Simulation summary

Q: What does LDA give for C40 titanium disilicide?
A: The atomic volume is 13.6 A^3/atom.
Experiment gives TiSi2 (Fddd) a volume of 14.14 Å³/atom (diffraction).

Q: What does HISS give for Sc4TiVNi6 (C2/m) (at 10 GPa)?
A: The atomic volume is 13.8 A^3/atom.

Task: estimate the r2SCAN result for Au₂HgSiTe₄ (I4̄2m).
Answer: atomic volume 31.0 A^3/atom

Task: estimate the PET-OMat-S (machine-learned potential) result for Ta3VPt4Al4 (P-43m).
Answer: atomic volume 18.2 A^3/atom

Q: What does LDA give for A15 Mo₃Al (Pm3̄n)?
A: The atomic volume is 14.7 A^3/atom.

Task: estimate the PBEsol result for the Ta-Cr compound Ta₅Cr (P4/mmm).
Answer: atomic volume 16.6 A^3/atom

Task: estimate the mBEEF result for In₄Al₂P₃Sb₃ (P3m1).
Answer: atomic volume 28.4 A^3/atom

Q: What does PBEsol give for In4N3Sb (Pm)?
A: The atomic volume is 19.1 A^3/atom.